Formula & Symmetry & Case & Method & Remark & Result & expt. \\
\hline
GaAl2P3 & I-4m2 & +1.6% uniaxial strain along [001], other dimensions held & PBEsol & - & hole effective mass (harmonic mean over directions) 0.301 m₀; E$_{strain}$ 1.996 meV per atom; uniaxial stress σ (positive in tension) 2.046 GPa & - \\
KNbS2 & P63/mmc & - & PBEsol & - & bulk modulus B 78 GPa & - \\
Zn$_2$HgTe$_3$ & I$\bar{4}$m2 & - & r²SCAN & - & hole effective mass (harmonic mean over directions) 0.161 m₀ & - \\
shandite Sn$_2$Rh$_3$S$_2$ & R$\bar{3}$m & - & LDA & - & density of electronic states g(E) within roughly 0.2 eV on either side of the Fermi level 0.566 states/eV per atom & - \\
C15 ZrMo2 & Fd-3m & -1.2% biaxial strain in the (001) plane & PET-OMat-S (machine-learned potential) & - & E$_{strain}$ 3.613 meV per atom; average in-plane stress (tensile positive) -2.662 GPa & - \\
HgNa$_2$O$_2$ & I4/mmm & biaxially strained by -4.5% in the (001) plane, cell otherwise fixed & PBE+D3 & doubtful & hole effective mass (harmonic mean over directions) 1.831 m₀ & - \\
AlGa$_2$P$_2$As & I$\bar{4}$m2 & - & PET-OMAD-S (machine-learned potential) & without LO-TO splitting & maximum zone-center phonon frequency (no LO-TO splitting) 427 cm-1 & - \\
ordered K$_{0.25}$Na$_{0.75}$H & Pm$\bar{3}$m & - & PBEsol & - & volume per atom 16.2 Å3/atom & - \\
GaBAs2 & R3m & +2.4% biaxial strain in the (0001) plane, other dimensions held & GLLB-SC & - & theoretical band gap 0.34 eV & - \\
CaCN$_2$ & R$\bar{3}$m & at a pressure of 10 GPa & r²SCAN & - & dilatation ΔV/V -10.64 % & - \\
AuCu3-type YIn3 & Pm-3m & -3% biaxial strain in the (001) plane & r²SCAN & - & theoretical band gap 0.00 eV & unstrained YIn3 (Pm-3m): band gap 0 eV (a metal, no gap) \\
β-Sn & I4$_1$/amd & - & LDA & - & volume per atom 26.6 Å3/atom & volume 27.05 Å³/atom (diffraction) \\